First-principles data

compound  space group  system  method  remark  result  measured
cubic Ta-Ru compound TaRu<sub>3</sub>  No. 221  -  MS2  -  atomic volume 14.4 Å3/atom  -
orthorhombic HfNb<sub>3</sub>N<sub>4</sub> (hafnium niobium nitride)  No. 25  -1.5% (010) biaxial strain  PBEsol  -  atomic volume 10.4 Å3/atom  -
trigonal InY<sub>2</sub>AlN<sub>4</sub> (indium yttrium aluminum nitride)  No. 156  -  SCAN  -  theoretical minimum vertical band gap 1.470 eV  -
Ni3Cu3Al2  R3m  at 3 GPa  r2SCAN+rVV10  -  DOS within ~0.2 eV of E<sub>F</sub> 0.482 states/eV per atom  -
hexagonal B<sub>2</sub>NP  No. 187  -  LDA  -  lowest zone-center optical phonon frequency (negative if imaginary) -214.7 cm-1  -
hexagonal gold monosulfide (AuS)  No. 186  -  PBE  -  theoretical bandgap energy 0.00 eV  -
monoclinic Pb3SSeTe  Cm, no. 8  -  revTPSS  -  theoretical minimum vertical band gap 0.600 eV  -
rhombohedral magnesium metagermanate (MgGeO<sub>3</sub>)  No. 155  -  r2SCAN  doubtful: it includes the strain energy of another functional's geometry  E<sub>f</sub> -2.33 eV/atom  MgGeO3 (phase not stated): formation enthalpy = -1208.3 kJ/mol (298 K)
orthorhombic Ge<sub>2</sub>ZrHfO<sub>6</sub>  No. 38  -  r2SCAN  -  atomic volume 14.0 Å3/atom  -
TiMo5N6  C2/m  -  r2SCAN  -  DOS within ~0.4 eV of E<sub>F</sub> 0.381 states/eV per atom  -
orthorhombic sodium niobium oxide (NaNbO<sub>3</sub>)  No. 38  -  PBEsol  -  atomic volume 12.4 Å3/atom  NaNbO3 (Pbcm): volume = 11.89 Å³/atom (diffraction)
monoclinic WPtS<sub>2</sub>Se<sub>2</sub>  No. 12  -  LDA  -  atomic volume 19.1 Å3/atom  -
cubic rubidium lead tribromide  No. 221  -  revPBE+D3(BJ)  -  G<sub>VRH</sub> 9.07 GPa; E<sub>Hill</sub> 23.73 GPa; elastic tensor component C<sub>11</sub> 51.31 GPa; elastic tensor component C<sub>12</sub> 5.25 GPa; elastic tensor component C<sub>44</sub> 4.29 GPa  -
orthorhombic RbV<sub>2</sub>O<sub>5</sub> (rubidium vanadium oxide)  No. 59  -  PBEsol  doubtful: the gap is so narrow that the bands may be inverted  reciprocal of the direction-averaged inverse hole effective mass 4.439 m0  -
Ga2NSb  R3m  on the lattice of Ga2NAs  PBE  -  average nearest-neighbour interatomic distance 2.101 Å; average of the 4 shortest interatomic distances from the Sb site 2.509 Å  -
monoclinic Pb<sub>2</sub>OF<sub>2</sub>  No. 12  -  r2SCAN  doubtful: it includes the strain energy of another functional's geometry  E<sub>f</sub> -2.02 eV/atom  -